First-principles data

When AgTaO3 (space group Pm-3m, #221) (-2% biaxial strain in the (001) plane) is calculated with LDA, the conduction-band effective mass is 0.34 mₑ.
When AlGaHfMoO8 (space group Cm, #8) (+2.4% biaxial strain in the (010) plane) is calculated with r²SCAN, the conduction-band effective mass is 2.05 mₑ.
When Hf2Zr3N5 (space group R-3m, #166) (+3% biaxial strain in the (0001) plane) is calculated with PBE, the density of states within about 0.2 eV of the Fermi energy is 0.331 states/eV per atom, the total energy per atom referenced to zero strain is 28.01 meV atom⁻¹ and the half-trace of the in-plane stress tensor (compression negative) is 12.59 GPa.
When MgZnSc4O8 (space group F-43m, #216) (+2.4% uniaxial strain along [001], other dimensions held) is calculated with GLLB-SC, the conduction-band effective mass is 0.55 mₑ.
When MgMn2O4 (space group I4_1/a, #88) is calculated with r²SCAN (remark: not the ground state), the maximum local spin moment is 3.728 μB.
When RuO4 (space group C2/c, #15) (-0.75% biaxial strain in the (100) plane) is calculated with rev-vdW-DF2, the conduction-band effective mass is 2.42 mₑ.
When In2CTe (space group R3m) is calculated with PW91, the density of states within about 0.2 eV of the Fermi energy is 0.016 states/eV per atom.
When Zr3Si5C8 (space group P-4) (+1.5% biaxial strain in the (100) plane, other dimensions held) is calculated with HSE06@PBE, the calculated minimum direct band gap is 1.201 eV.
When Ge5Si3 (space group P3m1, #156) (-1.2% uniaxial strain along [0001]) is calculated with PET-OMat-S (machine-learned potential) (remark: without LO-TO splitting), the highest phonon wavenumber at q = 0 (without LO–TO splitting) is 463 1/cm.
When Hf4Ti3N7 (space group R-3m, #166) (+4.5% uniaxial strain along [0001]) is calculated with MACE-MPA-0 (machine-learned potential), the cell volume per atom is 11.0 A^3/atom.
When NbC2 (space group P6/mmm) (on the lattice of NbB2) is calculated with PBEsol, the basal-plane ρλ is 4.283 10⁻¹⁶ Ω m² and the ρλ figure of merit for c-axis transport is 4.439 10⁻¹⁶ Ω m².
We ran PBE on TaVS5 (space group Amm2, #38) and found that its cell volume per atom is 24.0 A^3/atom.
When PtNiGeSi (space group Pmc21) (+1% biaxial strain in the (001) plane, other dimensions held) is calculated with vdW-DF-C09, the density of states within about 0.2 eV of the Fermi energy is 0.267 states/eV per atom.
When CdCu4O5 (space group I-4m2, #119) is calculated with PBEsol, the density of states within about 0.2 eV of the Fermi energy is 0.985 states/eV per atom.
We ran PBE on InB3O6 (space group C2) (on the lattice of BiB3O6) and found that its average nearest-neighbor distance ⟨dNN⟩ is 1.461 Å and its avg. NN distance at the In site (6 neighbors) is 2.353 Å.
We ran PET-OMat-S (machine-learned potential) on ZnSiN2 (space group P3m1, #156) (+2.4% biaxial strain in the (0001) plane) and found that its total energy per atom referenced to zero strain is 13.84 meV atom⁻¹ and its half-trace of the in-plane stress tensor (compression negative) is 8.493 GPa.
We ran PBEsol on GdGaO3 (space group R3c) and found that its mass density is 8.120 g/cm^3, its average nearest-neighbor distance ⟨dNN⟩ is 2.013 Å, its a is 5.447 Å, its lattice parameter c is 13.13 Å and its avg. NN distance at the Gd site (6 neighbors) is 2.380 Å.
When Li2AgSn (space group Fm-3m, #225) is calculated with r²SCAN, the formation energy from the elements is -0.28 eV per atom.
When Cu2TlGaS4 (space group I-4, #82) is calculated with SevenNet-l3i5 (machine-learned potential), the lowest q = 0 optical phonon frequency ν_opt (minus sign if imaginary) is 64.78 1/cm.
We ran PBEsol on ScTaB2 (space group Pmn2_1, #31) (-1.5% uniaxial strain along [010]) and found that its density of states within about 0.2 eV of the Fermi energy is 0.514 states/eV per atom, its total energy per atom referenced to zero strain is 3.011 meV atom⁻¹ and its uniaxial normal stress (compression negative) is -5.364 GPa.
In the lab, Au (Fm-3m) shows a volume of 16.96 Å³/atom (diffraction). When Au (space group Fm-3m) is calculated with rSCAN, the cell volume per atom is 17.6 A^3/atom.
When Ba2BiNbO6 (double perovskite, R-3) is measured, the band gap is 2.8 eV (film, 300 K, UV-vis-NIR absorption). We ran HSE06@PBE on Ba2BiNbO6 (space group Amm2) and found that its calculated bandgap is 1.77 eV.
We ran LDA on Pb2Bi2Te5 (space group P-3m1) and found that its cell volume per atom is 33.4 A^3/atom.
When SiSn (space group Pmma) (+1.5% biaxial strain in the (001) plane) is calculated with PET-MAD-S 1.6 (machine-learned potential) (remark: without LO-TO splitting), the highest phonon wavenumber at q = 0 (without LO–TO splitting) is 412 1/cm.